Simulation summary

Compound  Symmetry  Case  Method  Remark  Result  experiment
AlB2-type MgB$_{2}$  -  $\mathrm{Fe_{Mg}}$ center, substitution level 1/8  MACE-MPA-0 (machine-learned potential)  -  substitution energy 0.12 eV  -
PbSn$_{4}$SeTe$_{4}$  #139  -  GGA-PBE  doubtful: it includes the strain energy of another functional's geometry  formation energy from the elements -0.33 eV/atom  -
MgZn$_{5}$O$_{6}$  #146  $\mathrm{Al_{Zn}}$ center (site 3 of 3), substitution level 1/10  GGA-PBE  -  a-axis lattice constant 5.690 Å; cell length c 15.84 Å; average distance from the dopant site to its 4 nearest neighbors 1.814 Å; relative change in volume per atom -0.192 %  -
YInCl$_{2}$  #160  -  DFT-LDA  doubtful: it includes the strain energy of another functional's geometry  formation energy from the elements -1.30 eV/atom  -
TaMoS$_{2}$Se$_{2}$  #156  $\mathrm{V_{S}}$ (q = 0) center (next to 3 Mo), cell size N$_{atoms}$ = 24  vdW-DF-cx  -  density of states within about 0.4 eV of the Fermi energy 0.461 states/eV per atom  -
BaPb$_{2}$Ti$_{3}$O$_{9}$  #156  -  PBEsol+U  -  calculated band gap 2.89 eV  -
MnCo  P-6m2  (11-20) surface, 4.9 Å film  GGA-PBEsol  doubtful  density of states within about 0.2 eV of the Fermi energy 1.759 states/eV per atom; spin polarisation of the electronic states near the Fermi level -16.76 %; highest spin magnetic moment among all atomic sites 3.097 μB  -
HfSeTe  -  sheet  GGA-PBE  -  WF 4.73 eV  -
Ba2SrSi6  C2/m  (010) surface, 8.0 Å film  GGA-PBEsol  -  density of states within about 0.2 eV of the Fermi energy 0.323 states/eV per atom  -
chalcopyrite CuGaSe$_{2}$  -  (110) facet, t$_{film}$ = 10.1 Å  HSEsol  -  calculated smallest direct gap 1.869 eV  bulk CuGaSe2 (chalcopyrite, I-42d): band gap = 1.7 eV
CaZnBiF  #129  $\mathrm{Ca_{Zn}}$ (q = 0) center, cell size N$_{atoms}$ = 32  r²SCAN  -  average nearest-neighbor outward relaxation at the defect site 0.110 Å; maximum host-atom displacement 0.147 Å  -
tetragonal WO$_{3}$  #129  -  GGA-PBE  -  formation energy from the elements -2.16 eV/atom  WO3 (P21/c): formation enthalpy = -842.9 kJ/mol
AlB2-type TiB$_{2}$  #191  $\mathrm{V_{B}}$ (q = 0) center, supercell size: 24 atoms, chemical potential limit: Ti-rich  r²SCAN  -  formation energy E$_{f}$ 1.99 eV  -
CuPt-type InGaAs$_{2}$  -  $\mathrm{As_{Ga}}$ (q = 0) center, cell size N$_{atoms}$ = 28  HSE  -  calculated largest E$_{g}$ near the Fermi energy 1.102 eV; calculated electronic gap between occupied and empty levels 1.102 eV  undoped Ga0.5In0.5As (alloy, F-43m): band gap = 0.81 eV
NaAg$_{2}$  #227  $\mathrm{N_{i}}$ (q = 0) center, supercell size: 24 atoms, chemical potential limit: Na-rich  PET-MAD-S 1.6 (machine-learned potential)  -  formation energy E$_{f}$ 2.46 eV  -
HfZrSiGeO$_{8}$  #119  -  DFT-LDA  -  V/N 11.0 Å3/atom  -